Computed values

Calculations on Cd2ZnS2Se (space group I-4m2) (-1% biaxial strain in the (001) plane) with WC yield a cell volume per atom of 23.6 Å³/atom.
With DFT (PBEsol), we obtain for Mg₄CuGaO₆ (space group P2/m, No. 10) (under 8 GPa) a cell volume per atom of 9.1 Å³/atom.
With DFT (PBE), we obtain for Ru₂Co₃Cu₅ (space group P6̄m2, No. 187) a cell volume per atom of 12.1 Å³/atom.
With SevenNet-l3i5 (machine-learned potential), we obtain for TiMoCN (space group P3m1, No. 156) (uniaxial strain ε = -1% along [0001]) a cell volume per atom of 10.4 Å³/atom.
With r²SCAN+D3(BJ), we obtain for MoSSe (space group P6̄m2, No. 187) (P6̄m2 ordering, 30% unlike pairs) a cell volume per atom of 19.1 Å³/atom.
Calculations on elpasolite K₂NaFeF₆ with DFT (PBEsol) yield a cell volume per atom of 14.3 Å³/atom.
With SevenNet-0+D3(BJ) (machine-learned potential), we obtain for InGa₃Te₂Se₂ (space group P3m1, No. 156) a cell volume per atom of 28.3 Å³/atom.
With DFT-LDA, we obtain for MgAg (space group R-3m) (-3% biaxial strain in the (0001) plane) a cell volume per atom of 16.7 Å³/atom. In experiments on unstrained MgAg (Pm-3m), the volume is 18.00 Å³/atom (diffraction).
With PET-OMat-S (machine-learned potential), we obtain for Ga5AlAsSb5 (space group Pmm2) a cell volume per atom of 28.9 Å³/atom.
With r²SCAN+D3(BJ), we obtain for B₄N₃P (space group P6̄m2, No. 187) a cell volume per atom of 10.7 Å³/atom.
Calculations on orthorhombic MgGeN2 (space group Pna21) (+3% biaxial strain in the (100) plane) with optB88-vdW yield a cell volume per atom of 12.6 Å³/atom.
Calculations on GaBP2 (space group P-4m2) with r2SCAN meta-GGA yield a cell volume per atom of 15.7 Å³/atom.
With DFT (PBEsol), we obtain for RuTl₃ (space group P4₂/mnm, No. 136) a cell volume per atom of 23.5 Å³/atom.
With r2SCAN meta-GGA, we obtain for TiMo₄Cr₃N₈ (space group P3m1, No. 156) (under 2 GPa) a cell volume per atom of 9.2 Å³/atom.
With DFT-LDA, we obtain for ordered Hf₀.₅Zr₀.₅C (space group R3̄m, No. 166) a cell volume per atom of 12.2 Å³/atom.
Calculations on W₂GeSiO₈ (space group I4̄, No. 82) with DFT (PBEsol) yield a cell volume per atom of 10.1 Å³/atom.
With r2SCAN meta-GGA, we obtain for AuAg3In (space group R3m) (-0.75% biaxial strain in the (0001) plane) a cell volume per atom of 18.5 Å³/atom.
Calculations on CaGaN (space group P4/nmm, No. 129) ((001)-plane biaxial strain: +1.6%) with DFT (PBEsol) yield a cell volume per atom of 16.0 Å³/atom. Experiment gives unstrained CaGaN (P4/nmm) a volume of 16.05 Å³/atom (diffraction).
Calculations on BaPbZr₂O₆ (space group Pmm2, No. 25) ((001)-plane biaxial strain: +1%) with PW91 yield a cell volume per atom of 15.3 Å³/atom.
With PW91, we obtain for Ga₃PAs₂ (space group Imm2, No. 44) (uniaxial strain ε = -2.25% along [001]) a cell volume per atom of 22.8 Å³/atom.
Calculations on ZrWS₂ (space group Pmm2, No. 25) (uniaxial strain ε = -2% along [010]) with GFN1-xTB (tight binding) (remark: doubtful: it relaxed to a cell whose proportions differ from the given one's by over 8%) yield a cell volume per atom of 18.4 Å³/atom.
Calculations on CaMgS₂ (space group P4/mmm, No. 123) with DFT-LDA yield a cell volume per atom of 19.6 Å³/atom.
Calculations on Ti₃V₂Ge₃ (space group P6₃/mcm, No. 193) (uniaxial strain ε = +0.8% along [0001]) with r2SCAN meta-GGA yield a cell volume per atom of 15.1 Å³/atom.
Calculations on CuO (space group P4₂/mmc, No. 131) ((100)-plane biaxial strain: +3%) with SevenNet-0 (machine-learned potential) yield a cell volume per atom of 11.4 Å³/atom. Experiment gives unstrained CuO (C2/c) a volume of 10.13 Å³/atom (diffraction).